First-principles data

At the PBEsol level, a Hf3MgN(110) slab (space group Cmcm, orthorhombic) (film thickness 12.5 Å) shows a density of states within about 0.2 eV of the Fermi energy of 0.844 states/eV per atom.
At the PBEsol level, the (100) surface of YMn2PN (space group Cmcm) (3.6 Å film) (remark: doubtful) shows a density of states within about 0.2 eV of the Fermi energy of 0.745 states/eV per atom.
At the BEEF-vdW level, a CoTi5(10-10) slab (space group P63/mmc, hexagonal) (film thickness 9.4 Å) shows a density of states within about 0.2 eV of the Fermi energy of 1.205 states/eV per atom.
At the r²SCAN+D3(BJ) level, the (10-10) surface of Pd5Zn (space group P-62m) (4.1 Å film) shows a density of states within about 0.2 eV of the Fermi energy of 1.683 states/eV per atom.
According to HSE06, the (100) surface of BaPtSi3 (space group I4mm) (11.0 Å film) has a density of states within about 0.2 eV of the Fermi energy of 0.360 states/eV per atom.
According to HSE06, a WC-type ZrSe(11-20) slab (film thickness 5.3 Å) has a density of states within about 0.2 eV of the Fermi energy of 0.567 states/eV per atom.
At the r2SCAN level, a CoRuY2(110) slab (space group Fm-3m, cubic) (film thickness 7.1 Å) shows a density of states within about 0.2 eV of the Fermi energy of 0.738 states/eV per atom, a degree of spin polarisation around EF of -28.24 % and a highest spin moment of any atom of 1.624 Bohr magnetons.
According to r2SCAN, a (100) film of Ta2WB2 (about 12 Å thick (on the ordered crystal's own axes), with Nb for the outermost Ta) has a density of states within about 0.2 eV of the Fermi energy of 0.465 states/eV per atom.
At the r2SCAN level, a (111) film of Ga6FeY2 (~15 Å thick, indexed on the ordered crystal's axes, outermost Ga replaced by Al) shows a density of states within about 0.2 eV of the Fermi energy of 0.313 states/eV per atom, a degree of spin polarisation around EF of -11.68 % and a highest spin moment of any atom of 2.363 Bohr magnetons.
At the BEEF-vdW level, an In2Pd(010) slab (space group Fddd, orthorhombic) (film thickness 7.4 Å) shows a density of states within about 0.2 eV of the Fermi energy of 0.439 states/eV per atom.
According to PBEsol, a Cr3Si4(110) slab (space group I4/mmm, tetragonal) (film thickness 10.7 Å) has a density of states within about 0.2 eV of the Fermi energy of 0.524 states/eV per atom.
At the HSEsol level, a Zn3WZr4(110) slab (space group P4/mmm, tetragonal) (film thickness 9.5 Å) shows a density of states within about 0.2 eV of the Fermi energy of 0.652 states/eV per atom.
At the PBEsol level, a Cu3NiPt2(001) slab (space group I41/amd, tetragonal) (film thickness 11.0 Å) shows a density of states within about 0.2 eV of the Fermi energy of 1.069 states/eV per atom.
According to LDA, a PtRu(11-20) slab (space group R-3m, rhombohedral) (film thickness 6.8 Å) has a density of states within about 0.2 eV of the Fermi energy of 1.661 states/eV per atom.
According to LDA, the (10-10) surface of MgYAl (space group P-62m) (6.3 Å film) has a density of states within about 0.2 eV of the Fermi energy of 1.031 states/eV per atom.
According to r2SCAN, an InNiLa(10-10) slab (space group P-62m, hexagonal) (film thickness 6.4 Å) has a density of states within about 0.2 eV of the Fermi energy of 0.763 states/eV per atom.
According to r²SCAN+rVV10, an Al4CuCo3(110) slab (space group P4/mmm, tetragonal) (film thickness 6.0 Å) has a density of states within about 0.2 eV of the Fermi energy of 0.691 states/eV per atom.
At the PBEsol level, a SnAg(110) slab (space group I4/m, tetragonal) (film thickness 22.5 Å) shows a density of states within about 0.2 eV of the Fermi energy of 0.343 states/eV per atom.
At the HSE06 level, a Sc5As4Se(110) slab (space group I4/m, tetragonal) (film thickness 6.0 Å) shows a density of states within about 0.2 eV of the Fermi energy of 0.333 states/eV per atom.
According to PBEsol, a (100) film of Sn2AgRh2 (with a thickness of about 11 Å, orientation given in the ordered crystal's own axes) has a density of states within about 0.2 eV of the Fermi energy of 0.562 states/eV per atom.
According to HSE06, an InAg(100) slab (space group P21/m, monoclinic) (film thickness 9.7 Å) (remark: doubtful) has a density of states within about 0.2 eV of the Fermi energy of 0.274 states/eV per atom.
According to PBEsol, a Mo3N2(10-11) slab (space group R-3c, rhombohedral) (film thickness 4.2 Å) has a density of states within about 0.2 eV of the Fermi energy of 0.653 states/eV per atom.
According to BEEF-vdW, a (11-20) film of LiYbPb (about 10 Å thick) (remark: doubtful) has a density of states within about 0.2 eV of the Fermi energy of 0.513 states/eV per atom.
According to PBEsol, a Pt5Co(10-10) slab (space group P-62m, hexagonal) (film thickness 8.2 Å) has a density of states within about 0.2 eV of the Fermi energy of 1.495 states/eV per atom, a degree of spin polarisation around EF of -17.77 % and a highest spin moment of any atom of 2.124 Bohr magnetons.
At the r²SCAN+rVV10 level, Sn2SiGe2 (space group C2/m) shows a density of states within about 0.2 eV of the Fermi energy of 0.474 states/eV per atom.
As measured, MnKSb (P4/nmm) has an ordered moment of 4 μB (for Mn, 11 K, neutron powder diffraction). According to PBEsol, MnKSb (space group P4/nmm, tetragonal) (remark: not the ground state) has a density of states within about 0.2 eV of the Fermi energy of 0.687 states/eV per atom, a degree of spin polarisation around EF of -18.53 % and a highest spin moment of any atom of 3.596 Bohr magnetons.
According to r2SCAN, the (10-10) surface of Au5Al (space group P-62m) (8.6 Å film) has a density of states within about 0.2 eV of the Fermi energy of 0.304 states/eV per atom.
According to PBEsol, the (100) surface of Ag5Al3 (space group C2/m) (9.2 Å film) has a density of states within about 0.2 eV of the Fermi energy of 0.338 states/eV per atom.
At the N12 level, a Sn2CuPd(11-20) slab (space group P-3m1, trigonal) (film thickness 8.2 Å) shows a density of states within about 0.2 eV of the Fermi energy of 0.501 states/eV per atom.
At the HSE06 level, a CoVGe(010) slab (space group Pnma, orthorhombic) (film thickness 3.6 Å) shows a density of states within about 0.2 eV of the Fermi energy of 0.607 states/eV per atom.
According to PBEsol, a (100) film of NiAgZn4 (about 13 Å thick ({001} on the underlying tetragonal axes), with Cd for the outermost Zn) has a density of states within about 0.2 eV of the Fermi energy of 0.388 states/eV per atom.
According to GAM, the (11-20) surface of BaCaAg2Zn2 (space group P-3m1) (4.7 Å film) (remark: doubtful) has a density of states within about 0.2 eV of the Fermi energy of 0.808 states/eV per atom.